DFT results

When cesium iodide (space group No. 225) is calculated with PBE, the volume per atom is 61 Å³ per atom. Measurements on CsI (Pm-3m) find a volume of 47.62 Å³/atom (diffraction).

When Ba₂TiZrO₆ (space group No. 123) (uniaxial [100] strain of -2%) is calculated with r2SCAN (remark: doubtful), the hole eff. mass (directional harmonic avg.) is 1.360 m_0.